Calculated properties

rock-salt nickel oxide / PBEsol, harmonic / lowest non-acoustic phonon frequency at Γ using the PBEsol functional (negative values denote imaginary modes) 323 cm^-1 / ω_max(Γ) (PBEsol, no NAC) 373 cm^-1 / lowest phonon frequency at cell-doubling q-points (PBEsol, negative if imaginary) 163 cm^-1 / most negative imaginary-mode wavenumber calculated with the PBEsol functional (0 if none) 0 cm^-1 / highest phonon frequency calculated with PBEsol 439 cm^-1 / ⟨ωph⟩ from PBEsol 281 cm^-1 [experimental value: highest zone-centre phonon = 399 cm⁻¹ (at room temperature, by infrared reflectivity, on a single crystal)]
Fr2CsH3 in P-3m1, No. 164, element: H / PBEsol, harmonic / lowest non-acoustic phonon frequency at Γ using the PBEsol functional (negative values denote imaginary modes) 54 cm^-1 / ω_max(Γ) (PBEsol, no NAC) 482 cm^-1 / lowest phonon frequency at cell-doubling q-points (PBEsol, negative if imaginary) 7 cm^-1 / most negative imaginary-mode wavenumber calculated with the PBEsol functional (0 if none) 0 cm^-1 / highest phonon frequency calculated with PBEsol 672 cm^-1 / ⟨ωph⟩ from PBEsol 253 cm^-1
Tb5YN4 in P-3m1, element: Y / PBEsol, harmonic / lowest non-acoustic phonon frequency at Γ using the PBEsol functional (negative values denote imaginary modes) 32 cm^-1 / ω_max(Γ) (PBEsol, no NAC) 506 cm^-1 / lowest phonon frequency at cell-doubling q-points (PBEsol, negative if imaginary) 11 cm^-1 / most negative imaginary-mode wavenumber calculated with the PBEsol functional (0 if none) 0 cm^-1 / highest phonon frequency calculated with PBEsol 515 cm^-1 / ⟨ωph⟩ from PBEsol 235 cm^-1
Re3Ni in Pm-3m, No. 221, element: Ni / PBEsol, harmonic / lowest non-acoustic phonon frequency at Γ using the PBEsol functional (negative values denote imaginary modes) 125 cm^-1 / ω_max(Γ) (PBEsol, no NAC) 213 cm^-1 / lowest phonon frequency at cell-doubling q-points (PBEsol, negative if imaginary) 92 cm^-1 / most negative imaginary-mode wavenumber calculated with the PBEsol functional (0 if none) 0 cm^-1 / highest phonon frequency calculated with PBEsol 235 cm^-1 / ⟨ωph⟩ from PBEsol 156 cm^-1
BaPr2Cu2 in Cmmm, No. 65, element: Ba / PBEsol, harmonic / lowest non-acoustic phonon frequency at Γ using the PBEsol functional (negative values denote imaginary modes) 35 cm^-1 / ω_max(Γ) (PBEsol, no NAC) 171 cm^-1 / lowest phonon frequency at cell-doubling q-points (PBEsol, negative if imaginary) 20 cm^-1 / most negative imaginary-mode wavenumber calculated with the PBEsol functional (0 if none) 0 cm^-1 / highest phonon frequency calculated with PBEsol 177 cm^-1 / ⟨ωph⟩ from PBEsol 92 cm^-1
hexagonal osmium monoboride / PBEsol, harmonic / lowest non-acoustic phonon frequency at Γ using the PBEsol functional (negative values denote imaginary modes) 585 cm^-1 / ω_max(Γ) (PBEsol, no NAC) 589 cm^-1 / lowest phonon frequency at cell-doubling q-points (PBEsol, negative if imaginary) 124 cm^-1 / most negative imaginary-mode wavenumber calculated with the PBEsol functional (0 if none) 0 cm^-1 / highest phonon frequency calculated with PBEsol 767 cm^-1 / ⟨ωph⟩ from PBEsol 390 cm^-1